Computed values

At the LAK level, CaZn2Sb2 (P-3m1, no. 164) shows a computed VBM–CBM gap of 0.26 eV. Experimentally, it has a band gap of 0.26 eV (polycrystal, thermal gap from the Seebeck maximum).
According to GW (G₀W₀@PBE), LiBeAs (P4/nmm) (+2% uniaxial strain along [100], other dimensions held) has a computed VBM–CBM gap of 1.49 eV.
According to HSE, zinc-blende CdO has a computed VBM–CBM gap of 0.99 eV. In experiments on CdO (Fm-3m), the optical gap is 2.2 eV.
At the GGA-PBEsol level, SnO2 (P3221, no. 154) (at the lattice parameters of TiO2) shows a computed VBM–CBM gap of 1.98 eV. Measurements on unstrained SnO2 (P42/mnm) find a band gap of 3.59 eV.
At the WC level, InAlO3 (P63/mmc, no. 194) (under 3 GPa) shows a computed VBM–CBM gap of 2.38 eV.
According to GW (G₀W₀@PBE), BaSrTi2O6 (Imm2, no. 44) has a computed VBM–CBM gap of 3.55 eV. As measured, Ba0.5Sr0.5TiO3 (alloy, Pm-3m) has an optical gap of 3.2 eV (film, spin-coated at 8000 rpm on Si(100), annealed 850 C, reflectance Tauc plot).
According to HSE06@PBE, Cd8S7Se (P3m1, no. 156) has a computed VBM–CBM gap of 1.63 eV.
According to LDA, VTeSe (P3m1, no. 156) has a computed VBM–CBM gap of 0.00 eV.